Simulation summary

SevenNet-l3i5 (machine-learned potential) gives Cu₃FeSe₄ (space group P4̄3m, No. 215) an energy of formation of -0.24 eV per atom.
PET-OMat-S (machine-learned potential) gives FeCo₄Pt (space group Amm2, No. 38) a bulk modulus of 154 GPa.
GGA-PBEsol predicts that chalcopyrite MgSiAs2 (space group I-42d) has a mean electron mass of 0.35 electron masses.
GGA-PBEsol gives Cu₂InGaO₄ (space group R3̄m, No. 166) (superlattice with a 2 + 2 repeat) a mean electron mass of 0.50 electron masses.
When HfSiO4 (I41/amd) is measured, the formation enthalpy is -2050.6 kJ/mol, or -3.5422 eV/atom (hafnon (zircon structure), 298 K, drop solution calorimetry). DFT-LDA gives hafnium(IV) silicate (space group I4₁/amd, No. 141) (remark: doubtful: it includes the strain energy of another functional's geometry) an energy of formation of -3.65 eV per atom.
GGA-PBEsol predicts that Pd₄CoNi (space group P4/nmm, No. 129) has a net moment of 0.70 μB per atom.
r²SCAN gives B2AsP (space group P-4m2) (4 + 4 superlattice) a mean electron mass of 0.34 electron masses.
HSEsol gives Sc₄Mn₂Fe₂Si₃Ge (space group Pm, No. 6) (superlattice with a 2 + 2 repeat) a net moment of 1.09 μB per atom.
r2SCAN+rVV10 predicts that a sheet of neptunyl difluoride (bilayer, parallel stacking, O over O) has a net moment of 0.20 μB per atom.
HSE gives TaZrInGa (space group P4mm, No. 99) an energy of formation of -0.26 eV per atom.
Measurements on Pt0.5Ni0.5 (alloy, Fm-3m) find a formation enthalpy of -9.264 kJ/mol (298 K, solid solution, from solid Pt and Ni). PET-OMat-S (machine-learned potential) predicts that L10 NiPt has an energy of formation of -0.10 eV per atom.
HISS predicts that a sheet of chromium thiochloride (bilayer, parallel stacking, Cl over Cr) (remark: doubtful) has an ionization potential of 8.50 eV.
GGA-PBEsol predicts that MgCd₂Al (space group Cmcm, No. 63) has a density of 5.726 g/cm³.
vdW-DF3-opt1 predicts that 3R-niobium(IV) sulfide (space group R3m, No. 160) has a volume of 19.0 Å³ per atom.
When MoP (P-6m2) is measured, the volume is 14.35 Å³/atom (diffraction). GGA-PBEsol predicts that WC-type molybdenum monophosphide has a volume of 14.2 Å³ per atom.
r²SCAN predicts that ScTlCu₂O₄ (space group P6̄m2, No. 187) (superlattice with a 2 + 2 repeat) has a density of states within about 0.4 eV of the Fermi level of 0.359 states/eV per atom.
HSE gives CuAl (space group Pm3̄m, No. 221) a density of states within about 0.4 eV of the Fermi level of 0.272 states/eV per atom.
PET-OMat-S (machine-learned potential) gives HfNiGe (space group P6̄m2, No. 187) a volume of 15.5 Å³ per atom.
GGA-PBEsol gives ZrNbFe (space group Pmmn, No. 59) (superlattice with a 2 + 2 repeat) an energy of formation of -0.06 eV per atom.
r²SCAN predicts that MoAs2 (space group P63/mmc) has an energy of formation of -0.20 eV per atom.
TASK gives MnCdSe₂ (space group P3̄m1, No. 164) (superlattice with a 3 + 3 repeat) (remark: not the ground state) a largest spin moment on one atom of 4.502 μB.
rev-vdW-DF2 gives a sheet of Po₂Bi₂S a computed band gap of 0.63 eV.
N12 predicts that YSi₃ (space group Cmcm, No. 63) has a volume of 17.4 Å³ per atom.
AM05 predicts that RuInSn (space group P4/mbm, No. 127) (superlattice with a 1 + 1 repeat) has a density of states within about 0.4 eV of the Fermi level of 0.568 states/eV per atom.
r²SCAN predicts that Li4Ag (space group I4/m) has a density of states within about 0.4 eV of the Fermi level of 0.356 states/eV per atom.
r²SCAN gives Ti2Ni3CuGa2 (space group P3m1) an energy of formation of -0.47 eV per atom.
r²SCAN gives Ca₂Pb₄Te₃Se₃ (space group Pmmm, No. 47) (superlattice with a 1 + 1 repeat) a mean electron mass of 0.22 electron masses.
GGA-PBEsol predicts that Y₂FeAg (space group P4/mmm, No. 123) has an energy of formation of -0.11 eV per atom.
In the lab, AgAlS2 (I-42d) shows a band gap of 3.19 eV (the energy of the direct band-edge exciton, at 300 K, by thermoreflectance spectroscopy, on a single crystal). DSH predicts that silver thioaluminate (space group P3m1, No. 156) has a computed band gap of 3.09 eV.
PET-OMat-S (machine-learned potential) gives Ba₂MoWO₈ (space group I4̄, No. 82) (superlattice with a 1 + 1 repeat) a shear modulus (Hill average) of 22.80 GPa, a Young's modulus (Hill average) of 60.02 GPa, a highest zone-centre vibration of the computed cell of 872.4 cm⁻¹, a Poisson's ratio (Hill average) of 0.316, a longitudinal speed of sound in a polycrystal of 3.972 km/s and a transverse speed of sound in a polycrystal of 2.059 km/s.
GGA-PBEsol gives AgCuCdSnSe₂S₂ (space group C2, No. 5) (superlattice with a 1 + 1 repeat) a computed band gap of 0.00 eV.
DFT-LDA predicts that dititanium carbide (space group I4₁/amd, No. 141) has a density of states within about 0.4 eV of the Fermi level of 0.814 states/eV per atom.